formula  symmetry  case  experimental value  functional  volume [Å3/atom]
Co2 Ge2 Lu1  #139  ε_[001] = -1.5%, uniaxial  -  DFT (LDA)  14.5
Cr3Si-type Nb3Sb  -  -  volume = 18.19 Å³/atom (diffraction)  DFT (LDA)  17.5